DFT results

With PBEsol, we obtain for Rb2AgTiF6 (space group Fm-3m) a net spin moment of 0.10 Bohr magnetons per atom. Calculations on MnSiO$_4$ (space group Cmmm) (biaxially strained by -0.5% in the (001) plane) with PBE yield a net spin moment of 0.00 Bohr magnetons per atom. Calculations on CoAg (space group R$\bar{3}$m) (in the RhCo lattice) with PBE yield a net spin moment of 0.80 Bohr magnetons per atom. Calculations on Zn$_5$CuO$_6$ (space group P3m1) with r²SCAN (remark: doubtful) yield a net spin moment of 0.08 Bohr magnetons per atom. With PBEsol, we obtain for Fe3Ga3N4Cl4 (space group Imm2) (+1.6% biaxial strain in the (001) plane) a net spin moment of 0.84 Bohr magnetons per atom. Calculations on MnPdNa$_3$O$_4$ (space group Cmcm) with PBE+U yield a net spin moment of 0.00 Bohr magnetons per atom. Calculations on alpha-VSr$_2$O$_4$ (space group I4/mmm) with PBE yield a net spin moment of 0.12 Bohr magnetons per atom. Calculations on ordered CsNiCl$_{1.5}$I$_{1.5}$ (space group Cm) (under uniaxial strain of +0.5% in the [001] direction) with PBE yield a net spin moment of 0.40 Bohr magnetons per atom. With PBEsol, we obtain for MnSrSbF (space group P4/nmm) (under uniaxial strain of +3% in the [001] direction) a net spin moment of 0.00 Bohr magnetons per atom. Calculations on CrTiI$_6$ (space group R3) with rVV10 yield a net spin moment of 0.50 Bohr magnetons per atom. With PBE, we obtain for Fe$_5$Sc (space group P6/mmm) (external pressure of 2 GPa) a net spin moment of 1.49 Bohr magnetons per atom. Calculations on Ni$_2$ErSi$_2$ (space group I4/mmm) with PBEsol yield a net spin moment of 0.53 Bohr magnetons per atom. With PW91, we obtain for Co$_3$Mn$_3$AsP$_2$ (space group P$\bar{6}$2m) (under +4.5% shear between [1$\bar{1}$00] and [11$\bar{2}$0]) a net spin moment of 1.00 Bohr magnetons per atom. Calculations on Pb2CuTeO6 (space group I4/m) with r2SCAN+rVV10 yield a net spin moment of 0.10 Bohr magnetons per atom. With PW91, we obtain for Au$_3$Co$_3$Sb$_2$ (space group P4mm) a net spin moment of 0.42 Bohr magnetons per atom. Calculations on Mn6InGaC2 (space group P4/mmm) (+3% biaxial strain in the (001) plane) with PBE yield a net spin moment of 1.20 Bohr magnetons per atom. Calculations on L10 FeNi (space group P4/mmm) (initial symmetry P4/mmm) with PBEsol yield a net spin moment of 1.57 Bohr magnetons per atom. Experiment gives Fe0.5Ni0.5 (alloy, Fm-3m) a saturation moment per atom of 1.65 μB (magnetisation). Calculations on Ni$_2$FeMnP$_2$ (space group Pmn2$_1$) (under uniaxial strain of +2% in the [100] direction) with LDA yield a net spin moment of 0.55 Bohr magnetons per atom. Calculations on a freestanding sheet of Mn$_2$AsPTe$_6$ with r2SCAN+rVV10 yield a net spin moment of 0.73 Bohr magnetons per atom. Calculations on NiCo$_3$Fe$_2$ (space group Cm) (biaxially strained by +0.75% in the (100) plane) with PBE yield a net spin moment of 1.83 Bohr magnetons per atom. With PBEsol, we obtain for PtFe4 (space group I4/mmm) a net spin moment of 2.19 Bohr magnetons per atom. Calculations on FeNaAs (space group P4/nmm) (biaxially strained by -3% in the (001) plane) with PW91 yield a net spin moment of 0.00 Bohr magnetons per atom. With PBEsol, we obtain for Ni$_5$Co$_2$ (space group Immm) (under uniaxial strain of +2% in the [100] direction) a net spin moment of 0.91 Bohr magnetons per atom. With r²SCAN, we obtain for GaAu$_2$Gd$_2$Sb (space group P$\bar{6}$m2) a net spin moment of 2.40 Bohr magnetons per atom. Calculations on MnTe (space group P6$_3$/mmc) (biaxially strained by -1.5% in the (0001) plane) with r²SCAN yield a net spin moment of 0.00 Bohr magnetons per atom. With optB88-vdW, we obtain for Ni$_6$Pd$_3$Fe$_2$Mn (space group Pmm2) (biaxially strained by +1.6% in the (001) plane) a net spin moment of 1.19 Bohr magnetons per atom. Calculations on MoK$_2$Cl$_6$ (space group Fm$\bar{3}$m) with SCAN yield a net spin moment of 0.22 Bohr magnetons per atom. With PBE, we obtain for CuPt$_2$Fe (space group Pmmm) (+2% strain along the [010] axis, no transverse cell relaxation) a net spin moment of 0.00 Bohr magnetons per atom. With PBE, we obtain for Zr2Fe3Ge (space group P63/mmc) (spins alternating (0001) planes) a net spin moment of 0.00 Bohr magnetons per atom. Calculations on MoK$_3$F$_6$ (space group Fm$\bar{3}$m) with LAK yield a net spin moment of 0.30 Bohr magnetons per atom. Calculations on VNbTiHfN$_4$ (space group P2/m) with PBEsol yield a net spin moment of 0.05 Bohr magnetons per atom. With PBE+U, we obtain for In$_3$Ru$_2$Gd$_2$ (space group Pnma) a net spin moment of 2.05 Bohr magnetons per atom.